We ran optB86b-vdW on MnGaSn (space group I4/mmm) (spins alternating (100) planes) and found that its net spin moment is 0.00 μB/atom.
We ran PET-OMat-S (machine-learned potential) on Co₄ZnAl₃ (space group P4/mmm) and found that its lowest zone-center optical phonon frequency (negative if imaginary) is 120.8 cm-1.
When SnGe12Si (space group R3m) (at 4 GPa) is calculated with r2SCAN, the volume strain ε_V is -4.991 %.
When SiSeS (space group Pbcm) (Pbcm order with 67% unlike pairs) is calculated with MACE-MPA-0 (machine-learned potential) (remark: doubtful: it includes the strain energy of another functional's geometry), the ΔE relative to the Pbcm ordered structure (33% unlike pairs) is -3.370 meV per atom.
When MoNi₉As₂ (space group P4/mmm) (+1.2% biaxial strain in the (110) plane) is calculated with r2SCAN, the density of states within about 0.4 eV of the Fermi energy is 0.995 states/eV per atom, the E(ε) − E(0) is 2.943 meV per atom and the half-trace of the in-plane stress tensor (compression negative) is 3.671 GPa.
We ran PBEsol on Ca₂HfFeO₆ (space group Fm3̄m) (on the lattice of Ba2HfFeO6) and found that its net spin moment is 0.20 μB/atom.
When C4H2N2O4 (space group P21/c) (at 4.5 GPa) is calculated with SevenNet-0+D3(BJ) (machine-learned potential) (remark: without LO-TO splitting), the highest Γ-point phonon frequency is 2991 cm-1.
When Ba₃MoS₆ (space group C2/m) is calculated with PET-MAD-S 1.6 (machine-learned potential), the lowest zone-center optical phonon frequency (negative if imaginary) is -86.82 cm-1.
When PbSnS2 (space group Amm2) is calculated with rVV10, the formation energy is -0.63 eV atom⁻¹.
We ran HSE03 on AuGe₄ (space group Ccce) and found that its theoretical band gap E_g is 0.00 eV.
We ran WC on MgNi2Al (space group P4/mmm) and found that its density of states within about 0.2 eV of the Fermi energy is 0.515 states/eV per atom and its mean magnitude of the group velocity on the Fermi surface is 4.849 10⁵ m/s.
When Co₇Sn (space group Fm3̄m) (+2.4% uniaxial strain along [110]) is calculated with PBEsol+DMFT, the maximum long-time d-shell magnetic moment in the paramagnetic phase is 0.964 μB, the maximum instantaneous local moment of a d shell is 1.707 μB and the mass enhancement factor is 2.163.
We ran TM on Ti3Se4 (space group C2/m) and found that its density of states within about 0.2 eV of the Fermi energy is 0.739 states/eV per atom and its spin polarization around the Fermi energy is 20.88 %.
In experiments on Cu3PSe4 (Pmn21), the optical gap is 1.4 eV (at room temperature, by diffuse reflectance, on a powder). When Cu₃PSe₄ (copper selenophosphate) (space group I4̄2m) is calculated with HSE06, the theoretical band gap E_g is 1.30 eV.
We ran HSE06 on Zr₃GeO₈ (space group I4̄2m) (+1.6% uniaxial strain along [001]) and found that its theoretical lowest direct band-gap energy E_dir is 6.017 eV, its E(ε) − E(0) is 2.311 meV per atom and its applied uniaxial stress (σ > 0 for tension) is 4.455 GPa.
We ran r2SCAN on LaIrGe₂ (space group Cmcm) and found that its a-axis lattice constant is 4.409 angstrom, its b-axis lattice constant is 17.25 angstrom, its lattice constant c is 4.392 angstrom, its calculated density is 9.470 g/cm^3 and its average nearest-neighbor distance is 2.646 angstrom.